formula  space group  system  expt.  method  volume per atom [Å³/atom]
WSeS  P-3m1  -  -  PBE+D3(BJ)  18.6
monoclinic copper indium tungsten oxide CuInW2O8  C2/c, no. 15  +1% biaxial strain in the (001) plane  unstrained CuInW2O8 (C2/c): volume = 11.68 Å³/atom (diffraction)  PET-OMAD-S (machine-learned potential)  11.7
orthorhombic PdCu7 intermetallic  Pmm2, no. 25  -  -  PBE  12.4
tetragonal yttrium niobium silicide YNbSi4  I4/mmm, no. 139  -  -  AM05  18.2